DFT results

| compound | symmetry | system | method | remark | result | measured |
|---|---|---|---|---|---|---|
| Al2FeLa3O9 | Cmmm | uniaxial [010] strain of -1.6% | DFT (r2SCAN) | - | computed electronic band gap 0.39 eV | - |
| Bi2SrSe6 | P-31m | - | SevenNet-0 (machine-learned potential) | without LO-TO splitting | highest Γ-point phonon frequency 154 1/cm | - |
| VSi2 | I4/mmm | - | RPA@PBEsol | doubtful: it includes the strain energy of another functional's geometry | formation energy from the elements -0.35 eV atom⁻¹ | VSi2 (P6422): formation enthalpy = -112.4 kJ/mol (powder, high-temperature calorimetry) |
| C9H10P2 | P21 | - | HSE06+D3 | - | average P-site bond length (first coordination sphere) 1.413 Å | - |
| NbRh2 | I4/mmm | - | AM05 | - | formation energy from the elements -0.25 eV atom⁻¹ | - |
| Ca4RhGa3 | Pmm2 | - | PET-MAD-S 1.6 (machine-learned potential) | without LO-TO splitting | highest Γ-point phonon frequency 234 1/cm | - |
| Ru2BaGe2 | Fddd | biaxial ε∥ = +1.5%, (010) plane | PET-OMAD-S (machine-learned potential) | - | mean atomic volume 21.3 A^3/atom | - |
| InNaAs | C2/m | - | DFT (LDA) | doubtful: it includes the strain energy of another functional's geometry | formation energy from the elements -0.33 eV atom⁻¹ | - |